Computed values

Task: estimate the PBE result for SnPbSeTe in P4/mmm (+3% uniaxial strain along [001], other dimensions held).
Answer: computed E_g 0.00 eV

Q: What does PBEsol give for MoRuSi in F-43m (cell parameters taken from MoCoSi)?
A: The incompressibility is 403 GPa.

Task: estimate the PBE+D3(BJ) result for In3TeSeS in Cm ((100) in-plane biaxial strain of +1%).
Answer: largest S–ligand distance in the first coordination shell 2.591 Å and perpendicular strain ε_⊥ along the (100) normal -0.521 %

Task: estimate the PBEsol result for CuCr2O4 in Fd-3m.
Answer: largest atomic spin magnetic moment 2.570 μB
Experiment gives CuCr2O4 (Fddd) an ordered moment of 2.61 μB (for Cr, 2 K, neutron powder diffraction).

Task: estimate the PBE result for filled skutterudite LaRu4As12 in Im-3.
Answer: longitudinal wave velocity of the polycrystalline aggregate 5.435 km s⁻¹, transverse sound velocity v_t of the polycrystalline aggregate 3.126 km s⁻¹ and Θ_D (elastic) 387.9 K
As measured, LaRu4As12 (Im-3) has a Debye temperature of 355 K (polycrystal, calorimetric, relaxation calorimetry).

Q: What does PBEsol give for AgCu2Sn in Pmm2 (-1.5% axial strain in the [001] direction)?
A: The average volume per atom is 15.3 A^3/atom.

Q: What does PBE give for Zr2Ni3Ga in P63/mmc?
A: The a is 5.063 Å and the c-axis lattice parameter is 7.937 Å.

Task: estimate the PBEsol result for NbWCr2N2 in P4/nmm.
Answer: average volume per atom 10.7 A^3/atom

Task: estimate the PBE result for TiTaSi4 in Pmma.
Answer: average volume per atom 14.8 A^3/atom

Task: estimate the PBE result for a two-dimensional structure of NbWS2Se2 (uniaxial strain of +0.5% parallel to the shortest primitive vector).
Answer: DOS near E_F (about ±0.2 eV) 0.491 states/eV per atom

Q: What does PET-MAD-S 1.6 (machine-learned potential) give for Hf2CN in P4/mmm (+2% biaxial strain in the (100) plane)?
A: The E_strained − E_unstrained is 13.95 meV per atom and the average in-plane stress (σ_xx + σ_yy)/2 (tensile > 0) is 9.063 GPa.

Task: estimate the PBEsol result for Heusler Rh2CuSn in Fm-3m (+3.6% biaxial strain in (001), no Poisson relaxation).
Answer: lowest zone-center optical phonon frequency (negative if imaginary) 132.5 cm^-1

Task: estimate the r2SCANh result for Sr2Hf2O5Te in I422 (at 2 GPa).
Answer: computed E_g (direct) 2.824 eV

Task: estimate the PBEsol result for 6R-CaSi2 in R-3m.
Answer: DOS near E_F (about ±0.2 eV) 0.175 states/eV per atom

Task: estimate the r2SCAN result for GaAlSb2 in P-4m2 (remark: without LO-TO splitting).
Answer: highest Γ-point phonon frequency 331 cm^-1

Task: estimate the PBEsol result for Fe5Ni in C2/m (-1.2% axial strain in the [010] direction).
Answer: net magnetic moment μ 2.18 μB per atom